First-principles data

ordered Cd0.5Zn0.5SnO2 (P4mm, #99); r2SCAN+rVV10; mean atomic volume: 14.9 Å³/atom
L10 NiFe (P4/mmm), +0.5% biaxial strain in the (001) plane; DFT-PBE; out-of-plane strain normal to (001): -0.498 %
Cu3Au-type MnPt3; r2SCAN+rVV10; lowest optical phonon frequency at Γ (imaginary shown as negative): 121.8 cm^-1
Co2Ge (Pnma), -1% biaxial strain in the (010) plane; DFT-PBEsol; unit-cell edge length a: 4.911 angstrom; b: 3.816 angstrom; c lattice constant: 7.077 angstrom; ρ: 9.543 g/cm^3; mean nearest-neighbor separation: 2.349 angstrom; distance from cobalt to the closest atom in its first coordination shell: 2.330 angstrom; vs measured: Co2Ge (orthorhombic Co2Si-type, Pnma): a = 5.02, b = 3.82, c = 7.26 Å (XRD, on the paper's own axes); unstrained Co2Ge (hexagonal, P63/mmc): density = 8.91 g/cm³ (theoretical)
TiCoNi2Al4 (Pm, #6); PET-OMat-S (machine-learned potential); lowest optical phonon frequency at Γ (imaginary shown as negative): 87.10 cm^-1
Fe2GeS2Se (Pc, #7); GLLB-SC (remark: doubtful); hole effective mass (harmonic mean over directions): 0.568 m_0
cubic lead titanium oxide (Pm-3m, #221); HSEsol; theoretical electronic band gap: 2.68 eV
YGa2AlN4 (Pm, #6), (001) biaxial strain, ε = -1.6%; HSE06@PBE; theoretical electronic band gap: 2.57 eV
NaSbO2 (P4mm), -2% biaxial strain in the (110) plane; DFT-PBEsol (remark: doubtful); theoretical electronic band gap: 1.04 eV
CrGeO3 (R-3, #148); MACE-MPA-0 (machine-learned potential) (remark: doubtful: it relaxed to a cell whose proportions differ from the given one's by over 8%); lowest optical phonon frequency at Γ (imaginary shown as negative): -102.8 cm^-1
Ta5Pt3Si8 (Pm), +0.75% biaxial strain in the (001) plane; PET-OMAD-S (machine-learned potential); total energy per atom referenced to zero strain: 0.994 meV per atom; avg. in-plane stress (+ = tension): 1.460 GPa
TiMoN2 (P-6m2, #187), external pressure of 4 GPa; DFT-r2SCAN; mean Fermi speed: 2.466 10⁵ m/s
copper(II) oxide (P6_3mc, #186); SevenNet-0 (machine-learned potential) (remark: doubtful: it includes the strain energy of another functional's geometry); ΔEf: -0.47 eV atom⁻¹; vs measured: CuO (tenorite, C2/c): formation enthalpy = -157.3 kJ/mol, or -0.8152 eV/atom (298 K)
dilithium metasilicate (Cmc2_1, #36), (100) biaxial strain, ε = -2.4%; PET-OMat-S (machine-learned potential); total energy per atom referenced to zero strain: 5.665 meV per atom; avg. in-plane stress (+ = tension): -3.785 GPa
ScGeSbTe4 (I-4m2); DFT-PBEsol; ΔEf: -0.39 eV atom⁻¹
Sc4InN5 (C2/m); SevenNet-l3i5+D3(BJ) (machine-learned potential); lowest optical phonon frequency at Γ (imaginary shown as negative): 136.3 cm^-1
ordered PbHf0.5Ti0.5O3 (P4mm, #99); SCAN; hole effective mass (harmonic mean over directions): 0.568 m_0
rutile vanadium(IV) oxide (P4_2/mnm, #136); WC; net magnetization: 0.33 μB per atom
tantalum monoarsenide (I4_1md, #109), (110) biaxial strain, ε = -1.5%; DFT-PBEsol (remark: without LO-TO splitting); maximum zone-center phonon frequency (no LO-TO splitting): 271 cm^-1; vs measured: TaAs (I41md): highest zone-centre phonon = 261 cm⁻¹ (at room temperature, by polarised Raman scattering, on a single crystal)
Y2CoGa8 (P4/mmm), +2% uniaxial strain along [001], other dimensions held; DFT-PBE; mean nearest-neighbor separation: 2.770 angstrom; distance from gallium to the closest atom in its first coordination shell: 2.492 angstrom; longest Ga bond length in the first coordination shell: 3.074 angstrom
Co3Ni4Cu (P4mm), +2% uniaxial strain along [100]; DFT-PBE; density of states within about 0.2 eV of the Fermi energy: 1.240 states/eV per atom; degree of spin polarisation around EF: -72.73 %; max. atomic spin moment ms: 1.739 μ_B; total energy per atom referenced to zero strain: 3.078 meV per atom; uniaxial normal stress (compression negative): 4.417 GPa
V3Ge (Pm-3m); PET-OMat-S (machine-learned potential); ΔEf: -0.22 eV atom⁻¹; vs measured: V3Ge (cubic, Pm-3n): formation enthalpy = -141.2 kJ/mol (298 K)
ordered Sr0.5Ba0.5HfO3 (Fm-3m, #225); DFT-PBE; electron effective mass: 0.48 m_0
MnCoPdNi (Pmm2, #25), (010) biaxial strain, ε = +1%; DFT-PBE; mean atomic volume: 12.9 Å³/atom
NiAgCu2 (R-3m, #166); EAM (force field) (remark: without LO-TO splitting); maximum zone-center phonon frequency (no LO-TO splitting): 262 cm^-1
demicheleite-(Br) (bismuth sulfide bromide) (Pnma, #62), ε_[010] = +3.6%, uniaxial; r2SCAN+rVV10; mean atomic volume: 27.5 Å³/atom; vs measured: unstrained BiSBr (Pnma): volume = 26.00 Å³/atom (diffraction)
PbGeSi14 (P-4m2); PET-OMat-S (machine-learned potential); ΔEf: 0.09 eV atom⁻¹
ordered CdS0.8Te0.2 (R3m, #160); PET-OMAD-S+D3(BJ) (machine-learned potential); mean atomic volume: 25.6 Å³/atom
TiPt3S6Se2 (P3m1, #156), (0001) biaxial strain, ε = +2.4%; PBE+D3(BJ); mean atomic volume: 18.8 Å³/atom
GeSi2P4 (P2_1/m, #11); LAK; theoretical direct band gap: 0.312 eV
MoRe (Cmmm, #65), external pressure of 16 GPa; DFT-PBE; mean atomic volume: 14.7 Å³/atom
InGaO3 (R32), -1.5% biaxial strain in the (10-10) plane; DFT-PBE (remark: without LO-TO splitting); maximum zone-center phonon frequency (no LO-TO splitting): 617 cm^-1